Simulation summary

We ran PBEsol on Pd (space group Fm-3m) (+2.4% uniaxial strain along [110]) and found that its near-Fermi-level density of states (DOS, window half-width ≈ 0.2 eV) is 2.177 states/eV per atom, its Fermi-surface average of v_F is 2.996 10⁵ m/s, its Drude plasma energy ħω_p averaged over directions is 7.494 eV, its ρ × λ (directional average) is 4.027 10⁻¹⁶ Ω m², its E_strained − E_unstrained is 3.338 meV atom⁻¹ and its tension-positive uniaxial stress is 2.722 GPa. When unstrained Pd (Fm-3m) is measured, the plasma energy is 5.46 eV (Drude fit by eye to infrared optical constants).

We ran OFR2 on Nb2Ta3 intermetallic (space group C2/m) and found that its near-Fermi-level density of states (DOS, window half-width ≈ 0.2 eV) is 1.413 states/eV per atom.

We ran PBEsol on AlGa2PN2 (space group Imm2) and found that its near-Fermi-level density of states (DOS, window half-width ≈ 0.2 eV) is 0.056 states/eV per atom, its G_H is 72.53 GPa, its isotropic Young's modulus in the Voigt–Reuss–Hill (VRH) scheme is 185.5 GPa, its Voigt-Reuss-Hill Poisson ratio ν_VRH is 0.279, its H_V (empirical estimate) is 10.95 GPa and its polycrystalline longitudinal sound velocity is 7.220 km s⁻¹.

We ran r²SCAN+rVV10 on ZrHfS2Te2 (space group P3m1) and found that its near-Fermi-level density of states (DOS, window half-width ≈ 0.2 eV) is 0.119 states/eV per atom.

When In3AuP4 (space group I-42m) is calculated with HSE06, the near-Fermi-level density of states (DOS, window half-width ≈ 0.2 eV) is 0.433 states/eV per atom.

When titanium tantalum silicide (TiTa2Si2) (space group P4/mbm) is calculated with PBEsol, the near-Fermi-level density of states (DOS, window half-width ≈ 0.2 eV) is 0.288 states/eV per atom, the G_H is 136.4 GPa, the isotropic Young's modulus in the Voigt–Reuss–Hill (VRH) scheme is 334.9 GPa, the elastic modulus C11 is 381.4 GPa, the elastic modulus C12 is 103.2 GPa and the elastic modulus C13 is 135.2 GPa.

When AlNb4GeC2 (space group P-6m2) is calculated with rSCAN, the near-Fermi-level density of states (DOS, window half-width ≈ 0.2 eV) is 0.351 states/eV per atom.

When Ru3Mo3N4 (space group P4mm) is calculated with r²SCAN, the near-Fermi-level density of states (DOS, window half-width ≈ 0.2 eV) is 0.542 states/eV per atom, the spin polarisation near the Fermi level is -24.94 % and the largest atomic spin magnetic moment is 0.701 μ_B.

When PtCo2Pd (space group P4mm) is calculated with AM05+SOC, the near-Fermi-level density of states (DOS, window half-width ≈ 0.2 eV) is 1.031 states/eV per atom, the largest atomic spin magnetic moment is 1.817 μ_B and the largest magnitude of the atomic orbital moment μ_L is 0.077 μ_B.

We ran AM05 on YAuInAl4 intermetallic (space group P4/mmm) and found that its near-Fermi-level density of states (DOS, window half-width ≈ 0.2 eV) is 0.340 states/eV per atom.

When zirconium tin oxide (Zr3SnO) (space group Pm-3m) is calculated with LDA, the near-Fermi-level density of states (DOS, window half-width ≈ 0.2 eV) is 1.441 states/eV per atom.

We ran r²SCAN on CoPtSi2 (space group Pmc21) and found that its near-Fermi-level density of states (DOS, window half-width ≈ 0.2 eV) is 0.190 states/eV per atom.

We ran TM on BaLa2YRu intermetallic (space group P4/mmm) and found that its near-Fermi-level density of states (DOS, window half-width ≈ 0.2 eV) is 1.225 states/eV per atom.

When VZrPtS6 (space group P3m1) is calculated with r²SCAN+D3(BJ), the near-Fermi-level density of states (DOS, window half-width ≈ 0.2 eV) is 0.277 states/eV per atom, the spin polarisation near the Fermi level is 75.71 % and the largest atomic spin magnetic moment is 1.338 μ_B.

We ran revTPSS on hafnium rhodium phosphide (HfRhP) (space group P-62m) and found that its near-Fermi-level density of states (DOS, window half-width ≈ 0.2 eV) is 0.387 states/eV per atom.

When Ta2WMo3 (space group P4/mmm) is calculated with r²SCAN, the near-Fermi-level density of states (DOS, window half-width ≈ 0.2 eV) is 0.445 states/eV per atom, the Drude plasma energy ħω_p averaged over directions is 7.043 eV, the ab-plane unscreened plasma frequency is 7.170 eV, the c-axis Drude plasma frequency is 6.781 eV, the ρ × λ (directional average) is 8.628 10⁻¹⁶ Ω m² and the basal-plane ρλ is 8.452 10⁻¹⁶ Ω m².